1. A15 Mo3Al [Pm-3n]: PBEsol unit-cell edge length a 4.919 angstrom [measured: a = 4.95 Å (A15)]
2. cubic AlV4S8 [F-43m]: PBEsol unit-cell edge length a 9.511 angstrom [measured: a = 9.688 Å (single crystal, single-crystal X-ray diffraction)]
3. stannite copper zinc germanium selenide [I-42m]: AM05 unit-cell edge length a 5.569 angstrom, length of lattice vector c 11.125 angstrom [measured: a = 5.61, c = 11.047 Å (stannite, 300 K)]
4. α-dysprosium(III) sulfide: HSEsol unit-cell edge length a 7.197 angstrom, b-axis lattice constant 3.842 angstrom, length of lattice vector c 14.990 angstrom [measured: a = 7.284, b = 3.881, c = 15.143 Å (diffraction, on the paper's own axes)]